{"formula": "Na2SrSnTe4", "sg": "I-42m, tetragonal", "xc": "HSE12s", "volume [Å³ per atom]": 33}
{"formula": "L12 ScRh3", "experiment": "volume = 14.83 Å³/atom (diffraction)", "xc": "GGA-PBEsol", "volume [Å³ per atom]": 15}
{"formula": "wurtzite gallium(III) phosphide", "case": "+1.5% (10-10) biaxial strain", "experiment": "unstrained GaP (F-43m): volume = 20.24 Å³/atom (diffraction)", "xc": "PET-OMat-S (machine-learned potential)", "volume [Å³ per atom]": 21}
{"formula": "ordered Ta0.5Nb0.5P", "sg": "Pmm2, orthorhombic", "xc": "r2SCAN+SOC", "volume [Å³ per atom]": 16}
{"formula": "scandium tantalate", "sg": "I-4m2, tetragonal", "case": "uniaxially strained by -2.25% along [001]", "xc": "OFR2", "volume [Å³ per atom]": 13}
{"formula": "Al5N2As2Sb", "sg": "R3m", "xc": "r2SCAN meta-GGA", "volume [Å³ per atom]": 18}
{"formula": "Fr2AgAsCl6", "sg": "Fm-3m", "xc": "r2SCAN meta-GGA", "volume [Å³ per atom]": 29}
{"formula": "K3Ta2BiO9", "sg": "P-3m1, trigonal", "xc": "MACE-MPA-0 (machine-learned potential)", "volume [Å³ per atom]": 14}
{"formula": "BeZn2S3", "sg": "P3m1, trigonal", "case": "at 1 gigapascals", "xc": "r2SCAN+D4", "volume [Å³ per atom]": 17}
{"formula": "Ba2IrO3", "sg": "Immm", "xc": "SevenNet-0 (machine-learned potential)", "volume [Å³ per atom]": 18}
{"formula": "Mg4Ga4PN3", "sg": "I4mm, tetragonal", "xc": "GGA-PBEsol", "volume [Å³ per atom]": 14}
{"formula": "FePd", "sg": "I41/amd", "case": "+0.5% biaxial strain in the (001) plane", "xc": "MEAM (force field)", "volume [Å³ per atom]": 14}